At the DFT (PBEsol) level, TlSbPBr (R3m) (+0.8% biaxial strain in the (0001) plane) shows a V/N of 27.6 A^3/atom.
At the rev-vdW-DF2 level, hexagonal B6N5As (P-62m) shows a formation enthalpy of -0.74 eV per atom.
According to DFT-LDA, WMoSi4 (C2/m) (+2.25% biaxial strain in the (001) plane) has a density of states N(E) averaged over approximately E_F ± 0.2 eV of 0.127 states/eV per atom.
At the PET-OMat-S (machine-learned potential) level, orthorhombic WMoO6 (Cmcm) (Cmcm atomic arrangement with 100% mixed pairs) (remark: doubtful: the cells may differ in a second way, such as a distortion that only some of them made, so their differences needn't come from the stated change) shows a relative energy vs. Pmm2 ordering of 8.602 meV atom⁻¹.
According to DFT (PBEsol), trigonal Sn3S5Se (P3m1) (-0.75% (0001) biaxial strain) has a computed E_g^dir of 1.152 eV.
According to DFT-LDA, 2H-WSe2 (P63/mmc) (-0.8% biaxial strain in the (0001) plane) has a V/N of 19.2 A^3/atom. In experiments on unstrained WSe2 (P63/mmc), the volume is 20.15 Å³/atom (diffraction).
According to DFT (r2SCAN), NaCl-type AgI has a computed E_g^dir of 2.862 eV. Experiment gives AgI (wurtzite, P63mc) a band gap of 2.8 eV (300 K).
At the DFT (PBE) level, trigonal MgZnSSe (P3m1) (fixed CdZnSSe cell) shows an electron band mass of 0.17 m₀.
At the DFT-LDA level, monoclinic Al3B5N8 (Pm) shows a V/N of 10.3 A^3/atom.
At the DFT (PBEsol) level, trigonal Cd2SnSe3 (P-3m1) shows a C33 of 96.70 GPa, a C44 of 39.70 GPa, a ν (Hill average) of 0.303, an aggregate compressional wave velocity V_P of 4.042 km/s, a polycrystalline transverse sound velocity of 2.147 km/s and a Debye temperature from elastic constants of 247.4 K.
At the DFT (PBE) level, trigonal PbZnSeTe (P3m1) shows an electron band mass of 0.32 m₀.
According to rSCAN, monoclinic SnSi2O6 (C2) has a computed E_g^dir of 4.268 eV.
At the optB88-vdW level, hexagonal Mn2AsP2 (P6_3/mmc) shows a computed band gap of 0.00 eV.
At the HSE06@PBE level, zinc-blende GaP (sheared by +3% between the [110] and [001] axes) shows a computed E_g^dir of 2.638 eV. In the lab, unstrained GaP (F-43m) shows a smallest direct gap of 2.88 eV (0 K).
According to PET-MAD-S 1.6 (machine-learned potential), cubic AgSb3 (Pm-3m) has a formation enthalpy of 0.38 eV per atom.
According to DFT-LDA, trigonal In2AlSb3 (P3m1) (under uniaxial strain of -2% in the [11-20] direction) has a mean transverse normal strain of 0.555 %.
According to hybrid DFT (HSE06), monoclinic In8P3As5 (Pm) (+1% (001) biaxial strain) has a computed band gap of 0.62 eV.
At the DFT (PBEsol) level, layered α-LiAlO2 (+2.4% (0001) biaxial strain, out-of-plane dimension fixed) shows an avg. NN distance r_NN of 1.991 Å, a minimum distance from O to its nearest neighbors of 1.941 Å and a longest center-to-vertex distance in the O coordination polyhedron of 2.140 Å.
According to PET-OMat-S (machine-learned potential), β-quartz BeF2 has a total energy with respect to the P3121 structure of 2.78 meV atom⁻¹.
According to WC, trigonal Hf3SiNb2N6 (P-3m1) has a V/N of 10.7 A^3/atom.
According to PET-MAD-S 1.6+D3(BJ) (machine-learned potential), monoclinic In3GaPAs3 (Pm) (+2.4% (100) biaxial strain, out-of-plane dimension fixed) has an energy difference ΔE with respect to the unstrained lattice of 11.81 meV atom⁻¹ and an average in-plane stress (tensile positive) of 2.916 GPa.
According to DFT (PBE), hexagonal Ti3B2Si (P6_3/mmc) (+1.6% (0001) biaxial strain, out-of-plane dimension fixed) has a density of states N(E) averaged over approximately E_F ± 0.4 eV of 0.610 states/eV per atom, an energy difference ΔE with respect to the unstrained lattice of 5.330 meV atom⁻¹ and an average in-plane stress (tensile positive) of 4.878 GPa.
According to DFT (PBEsol), tetragonal LiBGeO4 (I-4) (-1.2% (001) biaxial strain) has an energy difference ΔE with respect to the unstrained lattice of 1.173 meV atom⁻¹ and an average in-plane stress (tensile positive) of -1.567 GPa.
According to DFT-LDA, hexagonal Co2Si (P6_3/mmc) has a density of states N(E) averaged over approximately E_F ± 0.2 eV of 0.965 states/eV per atom.
According to DFT-LDA, trigonal WRu2 (P-3m1) (fixed WMo2 cell) has a lowest q = 0 optical phonon frequency ν_opt (minus sign if imaginary) of -86.96 cm^-1.
According to DFT (PBEsol), orthorhombic YScIn2N4 (Pmmm) (under uniaxial strain of +2% in the [001] direction) has a lowest q = 0 optical phonon frequency ν_opt (minus sign if imaginary) of 104.6 cm^-1.
At the revTPSS level, HfO2 (P42/nmc) (+2% uniaxial strain along [001]) (remark: without LO-TO splitting) shows a highest optical phonon frequency at Γ of 670 cm^-1. In the lab, unstrained HfO2 (P21/c) shows a highest zone-centre phonon of 773 cm⁻¹ (Raman scattering).
At the DFT (PBE) level, tetragonal MgCl2 (P4_2/mnm) (+1% (001) biaxial strain) shows a V/N of 22.8 A^3/atom. Measurements on unstrained MgCl2 (P-3m1) find a volume of 22.68 Å³/atom (diffraction).
At the PBE+D3(BJ) level, orthorhombic B3P2Sb (Imm2) shows a formation enthalpy of -0.13 eV per atom.
According to DFT (PBE), rhombohedral Ti6NbN7 (R-3m) (under uniaxial strain of -1.5% in the [0001] direction) has a mean transverse normal strain of 0.432 %.
At the DFT (PBEsol) level, tetragonal Al4PAs2Sb (I-42m) shows a density ρ of 3.596 g/cm3, an avg. NN distance r_NN of 2.435 Å, an a-axis lattice constant of 5.753 Å, a lattice parameter c of 11.45 Å and a mean bond length between the Al site and its 4 nearest neighbours of 2.491 Å.
At the DFT (r2SCAN) level, trigonal Cd4SSeTe2 (P3m1) (+1.5% (0001) biaxial strain, out-of-plane dimension fixed) shows an energy difference ΔE with respect to the unstrained lattice of 3.760 meV atom⁻¹ and an average in-plane stress (tensile positive) of 1.473 GPa.